Ag8CrSb7S8 (P1) was studied in r²SCAN+rVV10 (remark: the magnetic order is undecided), where its maximum magnetic moment on an individual atom equals 2.89 μ_B, its saturation magnetisation μ_0M_s equals 0.06 T and its energy gain of the FM state over the most stable alternative spin configuration equals 0.0 meV per magnetic atom.

Ca2Mg2NiAs3 (P63/mmc) was studied in r²SCAN (remark: the magnetic order is undecided), where its maximum magnetic moment on an individual atom equals 0.38 μ_B, its saturation magnetisation μ_0M_s equals 0.03 T, its absolute spin polarisation at the Fermi level equals 69 % and its energy gain of the FM state over the most stable alternative spin configuration equals 0.0 meV per magnetic atom.

Within r²SCAN, the scandium copper silicide Sc$_2$Cu$_3$Si (P6$_3$/mmc) is found to have a magnetic moment per atom of 0.00 μB per atom.

Experiment gives AlSb (F-43m) a volume of 28.86 Å³/atom (diffraction). zinc-blende aluminum antimonide was studied in r²SCAN+rVV10, where its cell volume per atom equals 29.2 Å^3/atom.

the potassium indium antimonide K$_2$In$_2$Sb$_3$ (P2$_1$/c) was studied in HSE, where its theoretical min. direct gap equals 1.50 eV.

Within r²SCAN, ErAl2Si2 (P-3m1) is found to have a cell volume per atom of 19.6 Å^3/atom.

the strontium gallium germanide Sr$_2$Ga$_7$Ge (P4mm) was studied in r²SCAN+rVV10, where its bulk modulus equals 61 GPa.

Within r²SCAN, the magnesium cobalt platinum germanide Mg$_{16}$Co$_{15}$PtGe$_{16}$ (I$\bar{4}$2m) is found to have a theoretical density of 5.92 g/cm³, a formation energy with respect to competing phases of 12 meV/atom, a cohesive energy per atom of 3.69 eV/atom and an electronic DOS g(E$_F$) of 0.40 per eV per atom.

Within G₀W₀@r²SCAN (with r²SCAN's spin-orbit coupling added), zinc-blende aluminum arsenide (F$\bar{4}$3m) is found to have a theoretical G0W0+SOC direct band gap of 3.17 eV and a lowest direct bandgap relative to the fundamental bandgap (one-shot GW with spin-orbit interaction) of 0.83 eV.

Within r²SCAN, the (010) face of titanium platinum nitride Ti$_2$PtN (Cmcm) is found to have a F adsorption energy (r2SCAN) of -1.508 eV.

Within r²SCAN, YCl (R-3m) is found to have a cell volume per atom of 28.8 Å^3/atom.

Within r²SCAN+rVV10, the (10$\bar{1}$1) face of rubidium arsenide (Rb$_3$As) (P6$_3$/mmc) is found to have a specific surface energy of 0.27 J/m2.

The (021) face of ScNiZn intermetallic (Cmcm) (treated as non-magnetic) was studied in r²SCAN+rVV10, where its E$_{vac}$ − E$_F$ equals 3.33 eV.

The (001) face of samarium vanadate (SmVO$_4$) (I4$_1$/a) was studied in r²SCAN (remark: 4f levels left out), where its valence band maximum below the vacuum level equals 7.35 eV.

Within the study of doping limits (r²SCAN+rVV10, against HSE06's band edges), ordered Hf$_{0.5}$Zr$_{0.5}$Se$_{0.5}$S$_{2.5}$ (Pm) is found to have an E$_F$ − E$_V$ at the p-type doping limit of -0.38 eV.

InGeSe (R-3m) was studied in r²SCAN, where its theoretical E$_{gap}$ equals 0.47 eV.